DFT results

rock-salt SrSe (Fm-3m) by PET-MAD-S 1.6+D3(BJ) (machine-learned potential) -> atomic volume 30.3 Å^3/atom [experimental value: volume 30.23 Å³/atom (diffraction)]
triclinic CaGe2O5, uniaxial strain ∥ [010]: +3% by PET-OMAD-S+D3(BJ) (machine-learned potential) -> atomic volume 11.2 Å^3/atom [experimental value: unstrained CaGe2O5 (P-1): volume 11.35 Å³/atom (diffraction)]
CdZn2S2Se (P3m1, No. 156), (0001) in-plane biaxial strain of +1.2% by MACE-MPA-0+D3(BJ) (machine-learned potential) -> atomic volume 22.6 Å^3/atom
orthorhombic tridymite (silicon(IV) oxide) (C2221, No. 20), (001) in-plane biaxial strain of +2% by GGA-PBE -> atomic volume 16.3 Å^3/atom [experimental value: unstrained SiO2 (C2221): volume 15.08 Å³/atom (diffraction)]
Ta5V2C6Si (R3m), +2% biaxial strain in the (0001) plane by GGA-PBEsol -> atomic volume 11.5 Å^3/atom
MnGaNbO5 (C2/c, No. 15) by PBE+U -> atomic volume 12.8 Å^3/atom
niobium monoarsenide (NbAs) (I41md, No. 109), (001) in-plane biaxial strain of -1.2% by GGA-PBE -> atomic volume 17.5 Å^3/atom [experimental value: unstrained NbAs (I41md): volume 17.39 Å³/atom (diffraction)]
MoVS2Se2 (P3m1, No. 156), (0001) in-plane biaxial strain of +2.4% by PBE+D3(BJ) -> atomic volume 18.8 Å^3/atom
alpha-LiAlO2 (R-3m) by rSCAN -> atomic volume 7.9 Å^3/atom [experimental value: LiAlO2 (P41212): volume 10.43 Å³/atom (345 K, diffraction)]
NbPbS2 (P63/mmc, No. 194) by LDA -> atomic volume 20.9 Å^3/atom
ordered In0.5Ga0.5Sb (P3m1, No. 156), (0001) in-plane biaxial strain of -3% by PW91 -> atomic volume 31.4 Å^3/atom
ordered Sn0.5Ge0.5Te (Cm, No. 8), (001) in-plane biaxial strain of +0.75% by PET-OMat-S (machine-learned potential) -> atomic volume 31.1 Å^3/atom
Ti4NbN5 (C2/m, No. 12), (010) in-plane biaxial strain of +2% by GGA-PBEsol -> atomic volume 9.8 Å^3/atom
ordered ZnSe0.25S0.75 (P-43m, No. 215), at a pressure of 10 GPa by PBE+U -> atomic volume 18.8 Å^3/atom
NbW3Se8 (Pmm2, No. 25), (010) in-plane biaxial strain of -3% by PBE+D3(BJ) -> atomic volume 19.1 Å^3/atom
CsSe2O6 (Fd-3m) by GGA-PBE -> atomic volume 13.7 Å^3/atom
ordered Mg0.875Zn0.125O (P2/m, No. 10), (010) in-plane biaxial strain of +3% by rigid-ion Morse (force field) -> atomic volume 9.9 Å^3/atom
ZrWSe5 (I4mm, No. 107), at a pressure of 3 GPa by MACE-MPA-0 (machine-learned potential) -> atomic volume 37.7 Å^3/atom
Ta2AgAl (Pmmm, No. 47) by GGA-PBEsol -> atomic volume 16.6 Å^3/atom
ordered HfVSi1.5Ge0.5 (Pm, No. 6) by GGA-PBE -> atomic volume 15.7 Å^3/atom
SnPbSi6 (R3m, No. 160) by r²SCAN -> atomic volume 23.8 Å^3/atom
MgZn4SeTe4 (Imm2), +2.4% uniaxial strain along [001] by GGA-PBE -> atomic volume 29.4 Å^3/atom
ordered Hg0.5Zn0.5S (Cm, No. 8), (010) in-plane biaxial strain of +0.75% by PBEsol+D3(BJ) -> atomic volume 22.0 Å^3/atom
antifluorite disodium selenide (Fm-3m, No. 225), uniaxial strain ∥ [001]: +2% by LDA -> atomic volume 24.8 Å^3/atom [experimental value: unstrained Na2Se (Fm-3m): volume 26.31 Å³/atom (diffraction)]